First-principles data

MoAg₂O₄ (Fddd, no. 70) by r²SCAN+rVV10 => formation energy -1.30 eV/atom; vs experimental value: MoAg2O4 (Fd-3m): formation enthalpy = -840.9 kJ/mol
N₂Se₂S₂CF₃O₃ (P2₁/c, no. 14) by r²SCAN+rVV10 => bulk modulus 19 GPa